Simulation summary

Q: What does r2SCAN+rVV10 give for V_As[0] in BaNbNiAs2 [I-4m2, no. 119] (25-atom supercell)?
A: The density of states within about 0.4 eV of the Fermi level is 0.653 states/eV per atom.

Q: What does DFT-HSE06 give for a neutral Sb-on-Pt antisite in Ca2Pt3Sb [R-3m] (24-atom cell, from the pure elements) (remark: doubtful: it includes the strain energy of another functional's geometry)?
A: The formation energy is 1.31 eV.

Task: estimate the r2SCAN+SOC result for V_Sc[0] in LaScPd6 [P4/mmm, no. 123] (pure-element reservoirs, 32-atom supercell).
Answer: formation energy 5.06 eV

Q: What does DFT-r2SCAN give for Si_i[0] in La2CuSi [R3m, no. 160] (pure-element reservoirs, 32-atom supercell)?
A: The formation energy is -0.70 eV.

Q: What does HSE12 give for the (110) surface plane of Sc3Te4 [C2/m, no. 12] (11.6 Å thick film) (remark: doubtful: it includes the strain energy of another functional's geometry)?
A: The surface energy is 0.57 J/m².

Task: estimate the DFT-HSE06 result for MgSe [I-43m, no. 217].
Answer: bulk modulus 36 GPa
Measurements on MgSe (Fm-3m) find a bulk modulus of 62.8 GPa (powder, energy-dispersive X-ray diffraction under pressure).

Q: What does DFT-HSE06 give for the (001) surface plane of Lu2ZrO5 [Cmcm, no. 63] (10.7 Å thick film)?
A: The electron affinity is 1.07 eV.

Task: estimate the DFT-PBEsol result for Rh3Sn4 [P-1, no. 2].
Answer: lattice constant a 4.085 Å, lattice constant b 5.384 Å, lattice constant c 6.649 Å, density 9.506 g/cm³, mean distance to the nearest neighbour 2.651 Å and mean distance from Rh to its 8 nearest neighbours 2.729 Å

Q: What does DFT-r2SCAN give for Sn_Mg (site 2 of 3) in Mg5Sb [Cmmm, no. 65] (substitution level 1/30)?
A: The lattice constant a is 4.368 Å, the lattice constant b is 14.08 Å, the lattice constant c is 4.432 Å, the mean distance from the doped site to its 12 nearest neighbours is 3.234 Å and the change in volume per atom is 0.657 %.

Q: What does DFT-r2SCAN give for Fe substituting for Mn in Mn2IrN [P-6m2] (1 in 18)?
A: The density of states within about 0.4 eV of the Fermi level is 1.001 states/eV per atom.

Task: estimate the DFT-PBEsol result for PdNi6 [R-3m, no. 166].
Answer: transverse speed of sound in a polycrystal 3.196 km/s and elastic Debye temperature 476.3 K

Task: estimate the rMS-RPBEl result for Ti4As3 [I-43d, no. 220].
Answer: density of states within about 0.4 eV of the Fermi level 0.765 states/eV per atom